Simulation summary

PBEsol gives tetragonal platinous sulfide (-2% (001) biaxial strain) a shear modulus (Hill average) of 32.97 GPa, a Young's modulus (Hill average) of 92.56 GPa, an elastic constant C11 of 217.0 GPa, an elastic constant C12 of 76.60 GPa and an elastic constant C13 of 154.9 GPa.
PBEsol0 gives rock-salt calcium monotelluride in Fm-3m, cubic a theoretical smallest direct gap of 4.148 eV.
PBEsol gives HT-lithium cobaltate (-2% (10-10) biaxial strain) an energy relative to the unstrained cell of 6.853 meV/atom.
optB88-vdW predicts that CsCl-type ruthenium monoaluminide has a density of states within about 0.4 eV of the Fermi level of 0.732 states/eV per atom.
As measured, CdTe (zincblende, F-43m) at ambient pressure has an electron mass of 0.11 m_e (300 K). r2SCAN+rVV10 predicts that cubic cadmium(II) telluride (4 GPa) has an electron effective mass of 0.10 electron masses.
When YSe (Fm-3m) is measured, the volume is 23.19 Å³/atom (diffraction). PBEsol gives rock-salt yttrium monoselenide a volume of 23 Å³ per atom.
r²SCAN gives Hf2Si in I4/mcm a volume of 19 Å³ per atom.
PBEsol gives half-Heusler PtTiGe in F-43m, cubic (6 GPa) a Poisson's ratio (Hill average) of 0.345, a longitudinal speed of sound in a polycrystal of 5.226 km/s, a transverse speed of sound in a polycrystal of 2.539 km/s and an elastic Debye temperature of 332.3 K.
Experiment gives unstrained AlN (wurtzite, P63mc) a bulk modulus of 202 GPa. PBEsol predicts that 2H-aluminium nitride (+1% (10-10) biaxial strain) has a bulk modulus of 192 GPa.
In the lab, ZnS (P63mc) shows a band gap of 3.91 eV (2H, 2 K, gap at Gamma). mBJ predicts that wurtzite zinc(II) sulfide in P6_3mc, hexagonal has a theoretical band gap of 3.9 eV.
RPBE gives Ag2PtIr in P4/mmm, tetragonal a magnetic moment of 0.2 μB per atom.
PBEsol predicts that B2 CuPd (+2.4% (001) biaxial strain, out-of-plane dimension fixed) (remark: doubtful) has a density of states within about 0.2 eV of the Fermi level of 0.725 states/eV per atom.
In experiments on unstrained Ti (P63/mmc), the electron–phonon coupling constant is 0.38 (by McMillan's formula, from Tc and Debye temperature, mu* = 0.13). In experiments on unstrained Ti (hexagonal, P63/mmc), the resistivity is 48 μΩ cm (single crystal, along c, 298 K). In experiments on unstrained Ti (α, hexagonal close-packed, P63/mmc), the resistivity is 45.35 μΩ cm (single crystal, in the basal plane, 298 K). PBEsol predicts that α-Ti in P63/mmc (-0.8% biaxial strain in the (0001) plane) has a lowest optical phonon at the zone centre (negative if imaginary) of 125.2 cm⁻¹, a resistivity from phonons at 300 K (in the basal plane) of 46.95 μΩ cm, a resistivity from phonons at 300 K (along c) of 43.55 μΩ cm, an electron-phonon coupling constant λ of 0.557 and an electrons' mean free path at 300 K of 2.830 nm.
LDA gives NaCl-type calcium monoselenide a volume of 24 Å³ per atom.
PET-MAD-S 1.6 (machine-learned potential) predicts that GaHgO2 in P6_3/mmc, hexagonal (remark: without LO-TO splitting) has a highest zone-center phonon of 593 cm⁻¹.
As measured, MgB2 (P6/mmm) has a bulk modulus of 143.9 GPa (ceramic, resonant ultrasound spectroscopy). PBEsol gives AlB2-type magnesium diboride a bulk modulus of 153 GPa.